| Crystal | Space group | experimental value | Method | Result |
|---|---|---|---|---|
| hexagonal ordered FeSn0.5Si0.5 | P-6m2 | - | DFT-PBEsol | ρ 7.148 g cm⁻³; mean nearest-neighbour (NN) spacing 2.470 Å; cell parameter a 4.909 Å; cell length c 8.632 Å; Si-site bond length averaged over the 6 nearest neighbours 2.465 Å |
| W3Al5 | Pmmm | - | DFT-r2SCAN | ρ 9.479 g cm⁻³; mean nearest-neighbour (NN) spacing 2.666 Å; cell parameter a 3.513 Å; cell parameter along the b axis 4.218 Å; cell length c 8.116 Å; W-site bond length averaged over the 12 nearest neighbours 2.789 Å |
| Hf3Zr4In | Pmm2 | - | DFT-PBE | ρ 9.225 g cm⁻³; mean nearest-neighbour (NN) spacing 3.136 Å; cell parameter a 3.202 Å; cell parameter along the b axis 10.26 Å; cell length c 5.562 Å; In-site bond length averaged over the 12 nearest neighbours 3.197 Å |
| orthorhombic NaAlTe2 | Amm2 | - | PBE+D3(BJ) | ρ 4.584 g cm⁻³; mean nearest-neighbour (NN) spacing 2.763 Å; cell parameter a 3.881 Å; cell parameter along the b axis 3.846 Å; cell length c 14.81 Å; Na-site bond length averaged over the 5 nearest neighbours 3.105 Å |
| cubic As2Os2O7 | Fd-3m | - | DFT-r2SCAN | ρ 8.647 g cm⁻³; mean nearest-neighbour (NN) spacing 2.015 Å; cell parameter a 9.956 Å; As-site bond length averaged over the 2 nearest neighbours 2.155 Å |
| MgPbHfTiO6 | F-43m | - | DFT-PBEsol | ρ 7.298 g cm⁻³; mean nearest-neighbour (NN) spacing 2.121 Å; cell parameter a 7.958 Å; Pb-site bond length averaged over the 12 nearest neighbours 2.814 Å |
| tetragonal RbAgO | I4/mmm | a = 10.025, c = 5.67 Å (diffraction) | DFT-PBEsol | ρ 4.859 g cm⁻³; mean nearest-neighbour (NN) spacing 2.291 Å; cell parameter a 9.952 Å; cell length c 5.778 Å; Rb-site bond length averaged over the 4 nearest neighbours 2.852 Å |
| Al6TeSe2S3 | Cm | - | PBE+D3(BJ) | ρ 3.144 g cm⁻³; mean nearest-neighbour (NN) spacing 2.404 Å; cell parameter a 6.398 Å; cell parameter along the b axis 11.08 Å; cell length c 8.370 Å; conventional-cell β 104.5 ° |